First-principles data

## LiAuSn(11-20) surface (No. 194), thickness t = 4.7 Å
GGA-PBE results
DOS within ~0.2 eV of EF: 0.606 states/eV per atom

## ordered TiSe0.5S0.5(11-20) surface (No. 187), thickness t = 8.2 Å
r²SCAN results
DOS within ~0.2 eV of EF: 0.840 states/eV per atom

## Sn (P63/mmc), (0001) surface, 23.0 Å film, hydrogen-capped
RPBE results
remark: doubtful
DOS within ~0.2 eV of EF: 0.023 states/eV per atom

## L12 Fe3Pt
r²SCAN results
DOS within ~0.2 eV of EF: 0.960 states/eV per atom
mean Fermi velocity ⟨vF⟩: 3.083 10⁵ m/s
degree of spin polarisation around EF: -78.84 %
largest atomic spin magnetic moment: 3.042 μ_B
observed: ordered moment = 2.7 μB (for Fe)

## MnP (Pnma), (001) surface, 11.6 Å film
GGA-PBEsol results
remark: doubtful
DOS within ~0.2 eV of EF: 1.263 states/eV per atom

## FePt2Hg (No. 123)
GGA-PBE results
DOS within ~0.2 eV of EF: 0.632 states/eV per atom
mean Fermi velocity ⟨vF⟩: 4.588 10⁵ m/s
degree of spin polarisation around EF: -52.05 %
Hill shear modulus: 41.83 GPa
Hill Young's modulus EH: 115.4 GPa
c11: 245.7 GPa

## HfVS4 (No. 13), ultrathin sheet, 2 monolayers
PBE+D3(BJ) results
DOS within ~0.2 eV of EF: 0.388 states/eV per atom
degree of spin polarisation around EF: 93.76 %
largest atomic spin magnetic moment: 1.012 μ_B

## NiCu2, (010)-oriented film, thickness of about 7 Å, with substitution of the outermost Cu by Al
GGA-PBEsol results
DOS within ~0.2 eV of EF: 0.504 states/eV per atom

## Fe3Ni2(001) surface (No. 71), thickness t = 13.3 Å
vdW-DF-cx results
DOS within ~0.2 eV of EF: 0.936 states/eV per atom
degree of spin polarisation around EF: -57.73 %
largest atomic spin magnetic moment: 2.614 μ_B

## MoNi, (101)-oriented film, ~11 Å thick ({111} of the parent cubic lattice), outermost Ni replaced by Co
GGA-PBEsol results
DOS within ~0.2 eV of EF: 1.045 states/eV per atom

## ZrNiSi2(100) surface (No. 31), thickness t = 3.8 Å
optB86b-vdW results
remark: doubtful
DOS within ~0.2 eV of EF: 0.423 states/eV per atom

## FeCoB2(010) surface (No. 26), thickness t = 3.9 Å
GGA-PBEsol results
DOS within ~0.2 eV of EF: 0.939 states/eV per atom
degree of spin polarisation around EF: -79.46 %
largest atomic spin magnetic moment: 2.295 μ_B